Formula  Space group  System  observed  Theory  Remark  Mean atomic volume [Å3/atom]
Ti2Pt6B (titanium platinum boride)  Fm-3m, cubic  -  -  MACE-MPA-0 (machine-learned potential)  -  14.9
C1 N4 Si2  Aea2, orthorhombic  (010) plane strained biaxially by -4.5%  -  DFT (PBEsol)  -  12.3
A15 Ti3Ir  -  -1% strain applied along the [001] axis  unstrained Ti3Ir (Pm-3n): volume 15.71 Å³/atom (diffraction)  HSE06 hybrid DFT  -  15.5
CdGeAs2  Amm2  -  -  DFT (PBEsol)  -  25.6
Pb2Hg2SeTe3  P-4m2  -  -  PET-OMAD-S (machine-learned potential)  -  38.2
TaNbS4  Pc  -  -  r2SCAN+D3(BJ)  -  19.4
LuBiO4 (lutetium bismuth oxide)  P2/c, monoclinic  -  -  DFT (PBEsol)  -  12.6
Pb2MnWO6 (lead manganese tungsten oxide)  P2_1/c, monoclinic  -  -  LC-ωPBE  not the ground state; doubtful  13.1
YbScRh2Te2 (ytterbium scandium rhodium telluride)  P-4m2, tetragonal  (001) plane strained biaxially by -1%  -  DFT (PBEsol)  -  20.7
KInSe2 (potassium indium selenide)  R-3m, rhombohedral  -  KInSe2 (C2/c): volume 31.17 Å³/atom (diffraction)  mBEEF  -  27.8
Ag1 C2 K1 N2  R-3m, rhombohedral  -  Ag1 C2 K1 N2 (P-31c): volume 23.02 Å³/atom (diffraction)  r2SCAN meta-GGA  -  23.1
Bi2 O2 S1  Pnnm, orthorhombic  -  -  PET-OMat-S (machine-learned potential)  -  18.4